fcc Ni / PBE / DOS within ~0.2 eV of EF: 1.613 states/eV per atom / average electron speed at the Fermi level: 2.903 10⁵ m/s / spin polarization near the Fermi level: -79.36 % / maximum spin magnetic moment on a single atom: 0.615 μB; vs lab value: ordered moment 0.62 μB (for Ni, neutron scattering)
WZrS3Se (P3m1), -2.4% biaxial strain in the (0001) plane / r²SCAN+rVV10 (remark: doubtful) / DOS within ~0.2 eV of EF: 0.192 states/eV per atom
NiPdSi2 (P21/m) / LAK / DOS within ~0.2 eV of EF: 0.329 states/eV per atom
Pd2Au3Cd2Si3 (P2/m) / PBEsol (remark: doubtful) / DOS within ~0.2 eV of EF: 0.351 states/eV per atom
TiTaMo2 (Pmmm) / LAK / DOS within ~0.2 eV of EF: 1.053 states/eV per atom / average electron speed at the Fermi level: 4.993 10⁵ m/s
HfNbTi2Si4 (Pmm2), at 6 GPa / PBE / DOS within ~0.2 eV of EF: 0.562 states/eV per atom
MoCo2 (Fd-3m), +1.2% biaxial strain in the (001) plane / rev-vdW-DF2 / DOS within ~0.2 eV of EF: 1.734 states/eV per atom / spin polarization near the Fermi level: -17.66 % / maximum spin magnetic moment on a single atom: 0.535 μB
cubic perovskite CaMnO3 / LDA (remark: not the ground state) / DOS within ~0.2 eV of EF: 0.420 states/eV per atom / spin polarization near the Fermi level: 68.06 % / maximum spin magnetic moment on a single atom: 2.418 μB / total energy with respect to the P63/mmc structure: -28.83 meV per atom; vs lab value: CaMnO3 (orthorhombic perovskite, Pnma): ordered moment 2.75 μB (for Mn)
Ag2CuSn (P-6m2), at 4 GPa / r2SCAN / DOS within ~0.2 eV of EF: 0.313 states/eV per atom
Si2CGe (R3m), uniaxial strain ∥ [11-20]: +0.75% / GFN1-xTB (tight binding) / DOS within ~0.2 eV of EF: 0.114 states/eV per atom / strain-induced change in total energy: 0.359 meV per atom / uniaxial stress (tension positive): 1.035 GPa
ZrRuSi (P-62m), pressure: 6 GPa / PBE (remark: doubtful) / DOS within ~0.2 eV of EF: 0.431 states/eV per atom
Ta4WC5 (R-3m), -0.75% biaxial strain in the (0001) plane / r2SCAN / DOS within ~0.2 eV of EF: 0.323 states/eV per atom / strain-induced change in total energy: 2.508 meV per atom / ⟨σ∥⟩ (tension positive): -4.771 GPa